First-principles data

Experiment gives B6O (R-3m) at ambient pressure a volume of 7.37 Å³/atom (diffraction). alpha-boron suboxide (at a pressure of 6 GPa) was studied in DFT-r2SCAN, where its V/N equals 7 Å³ per atom.

When Nb3Ge (Pm-3n) is measured, the volume is 17.25 Å³/atom (diffraction). Within WC, A15 niobium-germanium is found to have a V/N of 17 Å³ per atom.

SrNiSn2Ge (space group I4mm) was studied in WC, where its V/N equals 22 Å³ per atom.

Within PET-MAD-S 1.6 (machine-learned potential), ZrPd2Zn3 (space group P4mm, No. 99) is found to have a V/N of 15 Å³ per atom.

Within HSE12, RhPd (space group P-6m2) (remark: doubtful: a missing or small moment may come from starting with too little spin, or none) is found to have a V/N of 14 Å³ per atom.

LaLu5Bi2O6 (space group Cm, No. 8) was studied in MACE-MPA-0 (machine-learned potential) (remark: doubtful: it relaxed to a cell whose proportions differ from the given one's by over 8%), where its V/N equals 19 Å³ per atom.

BaMgAg2V2O8 (space group P-3) (+2.25% uniaxial strain along [1-100]) was studied in PET-OMAD-S (machine-learned potential), where its V/N equals 13 Å³ per atom.

InGa2Bi3 (space group I-4m2, No. 119) was studied in DFT-PBEsol, where its V/N equals 34 Å³ per atom.